First-principles data

Within MACE-MPA-0 (machine-learned potential), K2GaScO4 (P2/m) is found to have a lowest optical phonon at the zone centre (negative if imaginary) of 97.83 cm⁻¹. ordered K0.5Rb1.5PtH2 (P-4m2) (-2.4% [100] uniaxial strain, lateral dimensions fixed) was studied in WC, where its energy relative to the unstrained cell equals 1.712 meV/atom and its uniaxial stress, positive in tension equals -0.940 GPa. Ti3GaN (P4/mbm) was studied in PET-OMat-S (machine-learned potential), where its elastic constant C44 equals 38.42 GPa, its Poisson's ratio (Hill average) equals 0.332, its longitudinal speed of sound in a polycrystal equals 6.571 km/s, its transverse speed of sound in a polycrystal equals 3.293 km/s and its elastic Debye temperature equals 457.8 K. Within SevenNet-l3i5 (machine-learned potential), SnGaIO6 (P312) is found to have a volume of 13.7 Å³ per atom. ordered Pd5Zn0.5Cd0.5 (C2/m) was studied in r²SCAN, where its density of states within about 0.4 eV of the Fermi level equals 1.094 states/eV per atom. Within DD-r2SCANH, ordered Ga0.75Al0.25N (P-43m) ((001) plane strained biaxially by +1.6%) is found to have a computed band gap of 3.87 eV. In experiments on Ga0.75Al0.25N (alloy, P63mc), the band gap is 3.95 eV (film, 106 nm, 300 K, spectroscopic ellipsometry). Ba3In2O6 (I4/mmm) (-1% uniaxial strain along [110]) was studied in GGA-PBEsol (remark: without LO-TO splitting), where its highest zone-center phonon equals 559 cm⁻¹. Within Stillinger-Weber (force field), ordered Hg0.75Zn0.25Se0.25Te0.75 (Cm) is found to have a lowest optical phonon at the zone centre (negative if imaginary) of 42.11 cm⁻¹. Within GGA-PBEsol, 2H-YCuO2 (P63/mmc) (-1.6% biaxial strain in the (10-10) plane) is found to have a volume of 14.8 Å³ per atom. Ga2InB2P5 (R3m) (under an applied pressure of 1.5 GPa) was studied in HISS, where its volume equals 17.2 Å³ per atom. InNaBa2 (Fm-3m) was studied in HSE, where its density of states within about 0.2 eV of the Fermi level equals 0.837 states/eV per atom and its mean Fermi velocity equals 2.784 10⁵ m/s. Within rVV10, ordered Hf0.5Ti0.5S2 (P-3m1) (remark: without LO-TO splitting) is found to have a highest zone-center phonon of 336 cm⁻¹. Within HSE, ordered Si0.5Ge0.1Sn0.4 (I-4m2) (under an applied pressure of 4 GPa) is found to have a volume of 24.6 Å³ per atom. Within DFT-LDA, BaGeF6 (Fm-3m) is found to have a volume of 19.9 Å³ per atom. In experiments on BaGeF6 (R-3m), the volume is 13.63 Å³/atom (diffraction). Within r²SCAN, SnGe2SiO8 (Immm) is found to have a formation energy of -2.06 eV per atom. Ag2ScSb (P4/mmm) was studied in r²SCAN, where its volume equals 20.3 Å³ per atom.